Simulation summary

Compound & Symmetry & Case & Functional & Remark & Result & experiment \\
\hline
Ag1 Au1 Zn2 Zr2 & Amm2, orthorhombic & - & HSE & - & calculated band gap 0.00 eV & - \\
Hg4 Mg1 S5 & R$\bar{3}$m, rhombohedral & - & MACE-MPA-0 (machine-learned potential) & - & ΔH$_{f}$ -0.23 eV/atom & - \\
Ag2InGaSeTe3 & P1 & at 2 GPa & HSE & without LO-TO splitting & highest phonon wavenumber at q = 0 (without LO–TO splitting) 235 1/cm & - \\
Ti2AgPdGa2 & P-6m2 & at 12 GPa & PBEsol+DMFT & - & maximum long-time d-shell magnetic moment in the paramagnetic phase 0.211 Bohr magnetons; largest instantaneous d-shell magnetic moment 1.647 Bohr magnetons; quasiparticle mass renormalization 1.195 & - \\
GeSbTe3 & R3m & -2.4% uniaxial strain along [1-100] & r2SCAN+rVV10 & without LO-TO splitting & highest phonon wavenumber at q = 0 (without LO–TO splitting) 195 1/cm & - \\
beryllium oxide (BeO) & P6$_{3}$/m, hexagonal & - & r²SCAN & without LO-TO splitting & highest phonon wavenumber at q = 0 (without LO–TO splitting) 1058 1/cm & BeO (bromellite, P63mc): highest zone-centre phonon 1097 cm⁻¹ (Raman) \\
Cs2SeF4Cl2 & I4/m & - & r²SCAN & - & harmonic mean of the directional hole effective masses 3.617 m₀ & - \\
Ca2 Ni2 Zn1 & Immm, orthorhombic & - & DFT-LDA & - & ΔH$_{f}$ -0.23 eV/atom & - \\
Al1 Ga1 Li1 Zn2 & I$\bar{4}$m2, tetragonal & - & HSE & doubtful: the cell is unstable against strain in DFT & elastic stiffness coefficient c$_{11}$ 37.26 GPa; elastic stiffness coefficient c$_{12}$ 82.96 GPa; elastic stiffness coefficient c$_{13}$ 30.19 GPa; elastic stiffness coefficient c$_{33}$ 125.5 GPa; elastic stiffness coefficient c$_{44}$ 19.46 GPa & - \\
Ag1 Cu1 La4 Mg6 & Fmm2, orthorhombic & - & GGA-PBEsol & - & volume per atom 25.4 Å³/atom & - \\
O3 Pt1 Sr1 & P6$_{3}$22, hexagonal & - & GGA-PBEsol & - & Θ$_{D}$ (elastic) 325.2 K & - \\
Pt4 S7 Te1 & R3m, rhombohedral & - & GGA-PBEsol & - & ΔH$_{f}$ -0.41 eV/atom & - \\
Sc2ZrAgCu2Al3 & Amm2 & - & GGA-PBEsol & - & near-Fermi-level density of states (DOS, window half-width ≈ 0.2 eV) 0.691 states/eV per atom; arithmetic mean of the Voigt and Reuss shear moduli 49.35 GPa; VRH Young's modulus 128.8 GPa; Poisson's ratio from the Hill-averaged bulk and shear moduli 0.305; polycrystalline longitudinal sound velocity 5.713 km/s; polycrystalline transverse sound velocity 3.024 km/s & - \\
tantalum digermanide (TaGe$_{2}$) & Fddd, orthorhombic & - & r2SCAN+SOC & - & volume per atom 16.2 Å³/atom & TaGe2 (P6222): volume 15.79 Å³/atom (diffraction) \\
Ba2 O3 Sr1 & Cmcm, orthorhombic & at 4.5 GPa & GGA-PBEsol & - & lowest optical phonon frequency at Γ (imaginary shown as negative) 96.45 1/cm; orientationally averaged electronic relative permittivity ε$_{r}$,∞ 4.588; mean long-wavelength refractive index 2.142 & - \\
Mg1 Sc2 Te4 & R$\bar{3}$m, rhombohedral & - & r2SCAN+D3(BJ) & without LO-TO splitting & highest phonon wavenumber at q = 0 (without LO–TO splitting) 270 1/cm & - \\
Cd1 Hg1 S2 & C2, monoclinic & under biaxial strain of -1.2% in the (010) plane & GGA-PBEsol & without LO-TO splitting & highest phonon wavenumber at q = 0 (without LO–TO splitting) 325 1/cm & - \\
Mo1 V1 Zr1 & P3m1, trigonal & keeping the ZrNbMo lattice & GGA-PBEsol & without LO-TO splitting & highest phonon wavenumber at q = 0 (without LO–TO splitting) 202 1/cm & - \\
HfSiC2 & P63mc & - & GGA-PBEsol & - & volume per atom 13.1 Å³/atom & - \\
Ge1 Si4 Sn1 & Imm2, orthorhombic & at 0.5 GPa & r²SCAN & - & volume per atom 22.6 Å³/atom & - \\
CaMgAl2 & Fm-3m & - & GGA-PBEsol & without LO-TO splitting & highest phonon wavenumber at q = 0 (without LO–TO splitting) 268 1/cm & - \\
zinc titanium nitride (ZnTiN$_{2}$) & I$\bar{4}$2d, tetragonal & - & GGA-PBEsol & - & harmonic mean of the directional hole effective masses 0.926 m₀; arithmetic mean of the Voigt and Reuss shear moduli 57.93 GPa; VRH Young's modulus 156.2 GPa; elastic stiffness coefficient c$_{11}$ 218.8 GPa; elastic stiffness coefficient c$_{12}$ 140.3 GPa & - \\
B1 Ni6 Sn2 & Fm$\bar{3}$m, cubic & - & GAM & - & volume per atom 12.2 Å³/atom & - \\
Lu4S4TeSe & C2/m & - & r²SCAN & - & average distance from Se to its 4 nearest neighbors 2.859 Å; average distance from Te to its 4 nearest neighbors 2.945 Å & - \\